Co6Fe3AlIn2 in Immm, No. 71 by DFT (PBEsol) → formation energy -0.06 eV per atom
Pt5Ni3Ge7Si in Pm, No. 6 by r2SCAN meta-GGA → density of states N(E) averaged over approximately EF ± 0.4 eV 0.299 states/eV per atom
LaCuZnGa2 in I-4m2, No. 119 by DFT (PBEsol) → lowest optical phonon frequency at Γ (imaginary shown as negative) 51.57 cm^-1
CaFeIrP2 in I-4m2, No. 119, neutral iridium vacancy (V_Ir), vs. pure elements, 25 atoms/cell by DFT (PBEsol) → formation enthalpy 0.99 eV
GaAl2P3 in C2221, (110) surface, 15.5 Å film by mBEEF (remark: doubtful: it includes the strain energy of another functional's geometry) → surface energy σ 1.65 J m-2
NaCoF3 in Pnma, (100) surface, 11.2 Å film by DFT (PBEsol) (remark: not the ground state) → ionisation energy 4.82 eV
Zr2Pd2Cu2GaAl in P-4m2, No. 115 by BEEF-vdW → density of states N(E) averaged over approximately EF ± 0.4 eV 0.444 states/eV per atom
ScCuOS in P4/nmm, (101) surface, 16.5 Å film by HISS → theoretical minimum direct band gap 3.124 eV
TaNb2MoGe8 in Pm, No. 6, gallium at the germanium position (Ga_Ge) (site 1 of 8), 1 in every 16 substituted by vdW-DF2 → substitution energy E_sub 0.32 eV
Ti2Cr2C3N in R-3m, No. 166, neutral titanium vacancy (V_Ti), 32 atoms/cell by DFT (PBEsol) → density of states N(E) averaged over approximately EF ± 0.4 eV 0.513 states/eV per atom, spin polarization near the Fermi level 11.27 %, net spin magnetic moment per cell 4.387 μB, maximum site-projected spin moment 0.720 μB
Tl3SCl in C2/m, No. 12, neutral chlorine vacancy (V_Cl), vs. pure elements, 30 atoms/cell by DFT-LDA (remark: doubtful: it includes the strain energy of another functional's geometry) → formation enthalpy 2.94 eV
Y2Cu2GeSn in P3m1, No. 156 by r2SCAN meta-GGA → density of states N(E) averaged over approximately EF ± 0.2 eV 0.143 states/eV per atom
YPo (001) in Fm-3m, No. 225, film 15.6 angstroms in thickness by r2SCAN meta-GGA → density of states N(E) averaged over approximately EF ± 0.2 eV 0.379 states/eV per atom
L12 TaCo3 by vdW-DF2 → density of states N(E) averaged over approximately EF ± 0.4 eV 1.165 states/eV per atom
Pd2B in Pnnm, No. 58, titanium at the palladium position (Ti_Pd), 1 in every 16 substituted by HISS → density of states N(E) averaged over approximately EF ± 0.4 eV 0.191 states/eV per atom
BaSrZr2O6 (100) in I-42m, No. 121, film 8.7 angstroms in thickness by TPSS → theoretical minimum direct band gap 3.867 eV
Ba2Sr2Cu in P4/mmm, No. 123 by r2SCAN meta-GGA → lattice constant a 6.271 Å, cell length c 6.407 Å
vanadium tetraphosphide (001) in C2/m, No. 12, film 19.5 angstroms in thickness by r²SCAN-L (remark: doubtful: it includes the strain energy of another functional's geometry) → surface energy σ 1.30 J m-2
MgCuAgZn6 in Cm, No. 8 by DFT-LDA (remark: doubtful: it includes the strain energy of another functional's geometry) → mixing energy relative to MgCu2Zn6 and MgAg2Zn6 in the C2/m structure 6.476 meV per atom
Fe3Ir8, (100) film, about 8 Å thick ({510} on the underlying cubic axes), with Rh for the outermost Ir by DFT (PBEsol) → E_vac − EF 4.99 eV
zircon-type bismuth orthovanadate by TASK → theoretical maximum bandgap in the neighbourhood of the Fermi energy 3.331 eV, theoretical energy separation between the highest filled and lowest empty states 3.331 eV
V2W in P63/mmc, (10-10) surface, 12.7 Å film by r2SCAN meta-GGA → surface energy σ 3.16 J m-2
titanium disilicide in P3212, No. 153, cadmium at the titanium position (Cd_Ti), 1 in every 9 substituted by r²SCAN+SOC (remark: doubtful: it includes the strain energy of another functional's geometry) → substitution energy E_sub 3.80 eV
RbAgC2 in P4/mmm by r2SCAN meta-GGA → second-order elastic constant C44 1.69 GPa, νH 0.298
Nb3V5 in Cmmm, (100) surface, 7.8 Å film by HSE06 hybrid DFT → theoretical bandgap energy 0.00 eV
KBiSSe in R3m, (11-20) surface, 4.2 Å film by WC → theoretical minimum direct band gap 2.272 eV
LiRuO3 in R-3c, No. 167, calcium at the lithium position (Ca_Li), 1 in every 8 substituted by r2SCAN meta-GGA (remark: doubtful: a missing or small moment may come from starting with too little spin, or none) → density of states N(E) averaged over approximately EF ± 0.4 eV 0.616 states/eV per atom
nickel monoboride (001) in Pnma, No. 62, film 11.8 angstroms in thickness by BEEF-vdW (remark: doubtful: it includes the strain energy of another functional's geometry) → surface energy σ 1.95 J m-2
TiV2MoO10 in P4, No. 75 by HSE06 hybrid DFT → theoretical maximum bandgap in the neighbourhood of the Fermi energy 2.599 eV, theoretical energy separation between the highest filled and lowest empty states 2.599 eV
disilicon carbide (010) in P2/m, No. 10, film 7.7 angstroms in thickness by r2SCAN meta-GGA → E_vac − EF 4.62 eV
yttrium(III) iodide, lanthanum at the yttrium position (La_Y) in a sheet, 1 in every 8 substituted by DFT (PBEsol) → substitution energy E_sub -0.20 eV
TiIrGe (11-20) in P-6m2, No. 187, film 6.4 angstroms in thickness by r2SCAN meta-GGA → theoretical bandgap energy 0.00 eV; vs experiment: bulk TiIrGe (Pnma): band gap = 0 eV (a metal, no gap)